Simulation summary

[PBEsol] VHfTaO6 in P4_2nm, no. 102: volume = 11.4 Å³/atom
[OFR2] IrAl5 in P4/mmm, no. 123: calculated band gap = 0.00 eV
[LDA] Ni4Sn in R-3m: formation energy = 0.38 eV/atom
[PBEsol] Li3AuZn in C2/c, no. 15: formation energy = -0.33 eV/atom
[r2SCAN+rVV10] fcc Ar: calculated smallest direct gap = 9.536 eV [observed: band gap 14.19 eV (fcc)]
[PBEsol] Cu3PSe4 in Pmn21: volume = 20.0 Å³/atom [observed: volume 20.39 Å³/atom (diffraction)]
[r2SCAN] CuGe2Sb3 in Cc, no. 9, at p = 1 GPa: lattice constant a = 7.369 Å, lattice constant b = 12.77 Å, lattice constant c = 7.369 Å, density = 5.830 g/cm³, mean distance to the nearest neighbour = 2.543 Å, mean distance from the Sb site to its 4 nearest neighbours = 2.610 Å
[LDA] ScSbSe3, ultrathin sheet, under an in-plane biaxial strain of -0.8% (remark: doubtful): electron affinity = 5.34 eV
[sX-LDA] MnFe2MgN in P4/mmm, +1% biaxial strain in the (001) plane: largest spin moment on one atom = 3.922 μB
[PBEsol+DMFT] Mn4NiC2As in P-6m2, no. 187, +0.8% isotropic strain within the (11-20) plane: calculated band gap = 0.00 eV
[r2SCAN] U2PtC2 in I4/mmm, no. 139 (remark: doubtful): bulk modulus = 156 GPa
[r2SCAN] Ta2NiSi3 in Fmmm, no. 69, using the Zr2NiSi3 cell parameters: mean distance to the nearest neighbour = 2.365 Å, mean distance from the Ta site to its 12 nearest neighbours = 2.897 Å
[PBEsol] CsCuC2 in P4_2/mmc, no. 131: calculated smallest direct gap = 1.625 eV
[HSE06] CaMg2Hf9P3 in P-3m1, no. 164 (remark: doubtful: it includes the strain energy of another functional's geometry): formation energy = -0.25 eV/atom
[r2SCAN] Hf2Zr2CrN5 in Immm, spins ferromagnetic: volume = 11.4 Å³/atom
[HSE06] TmMn2Ge2 in I4/mmm, no. 139, (110) in-plane biaxial strain of +3%, no out-of-plane cell relaxation: density of states within about 0.2 eV of the Fermi level = 0.222 states/eV per atom, spin polarisation near the Fermi level = -26.88 %, largest spin moment on one atom = 3.781 μB [observed: unstrained TmMn2Ge2 (I4/mmm): ordered moment 6.63 μB (polycrystal, for Tm, 2 K, neutron powder diffraction)]